- FePd8Cu2 (C2/m), (001) plane strained biaxially by -1%: PBEsol mean atomic volume 13.7 Å³/atom
- In3Al2BP6 (P3m1), P = 6 GPa: r2SCAN mean atomic volume 20.2 Å³/atom
- Ca3La6BC2Ga3 (C2/m): MACE-MPA-0 (machine-learned potential) mean atomic volume 26.6 Å³/atom
- GeC (P3m1), P = 6 GPa: HSE06 mean atomic volume 11.5 Å³/atom
- TaAg8 (I4/mmm): MACE-MPA-0 (machine-learned potential) mean atomic volume 18.1 Å³/atom
- CdHgZn2Te4 (Pm), (001) plane strained biaxially by +1.2%: HSE06 mean atomic volume 32.5 Å³/atom
- VMoSiC3 (P3m1): PET-OMat-S (machine-learned potential) mean atomic volume 11.6 Å³/atom
- Mg5NiIn (P4/mmm): HSE06 mean atomic volume 20.5 Å³/atom
- ScV2B6 (P6/mmm), P6/mmm ordering, 42% unlike pairs: PET-OMat-S (machine-learned potential) mean atomic volume 8.5 Å³/atom
- Co8Fe4AlSi3 (Pm-3m), (001) plane strained biaxially by -1.5%: PBEsol mean atomic volume 10.7 Å³/atom
- LuGe (Cmcm): r2SCAN mean atomic volume 21.0 Å³/atom
- P (P42/mnm): CHGNet 0.3.0+D3(BJ) (machine-learned potential) mean atomic volume 17.8 Å³/atom [observed: P (Cmce): volume 19.03 Å³/atom (293 K, diffraction)]
- Cs2Ag2ZrSe4 (C222), C222 ordering, 100% unlike pairs: r2SCAN mean atomic volume 32.3 Å³/atom
- marcasite RhN2, [010] axis strained uniaxially by +1.6%: PBEsol mean atomic volume 9.2 Å³/atom
- CuS (P63/mmc): PET-MAD-S 1.6 (machine-learned potential) mean atomic volume 14.6 Å³/atom [observed: CuS (Cmcm): volume 16.71 Å³/atom (8 K, diffraction)]
- Y2Mn3NiSi4 (P-4m2): PBEsol mean atomic volume 14.9 Å³/atom
- CaV2O5 (Pmmn): PBEsol (remark: not the ground state) mean atomic volume 12.4 Å³/atom
- Al2B2NAs3 (Amm2): r2SCAN mean atomic volume 15.4 Å³/atom
- PtAgCuAl (Pmmm): r2SCAN mean atomic volume 14.4 Å³/atom
- AlB5N3P3 (Amm2): r2SCAN+rVV10 mean atomic volume 12.4 Å³/atom
- BaSrTl4Te4 (P2/m): rVV10 mean atomic volume 38.6 Å³/atom
- ZrSiO4 (R-3m): MACE-MPA-0 (machine-learned potential) mean atomic volume 9.7 Å³/atom [observed: ZrSiO4 (I41/amd): volume 10.94 Å³/atom (diffraction)]
- RhCo6 (C2/m), (001) plane strained biaxially by +1%: PET-OMat-S (machine-learned potential) mean atomic volume 11.6 Å³/atom
- Mo4IrCoSi2 (P-4m2): HSE06 mean atomic volume 13.9 Å³/atom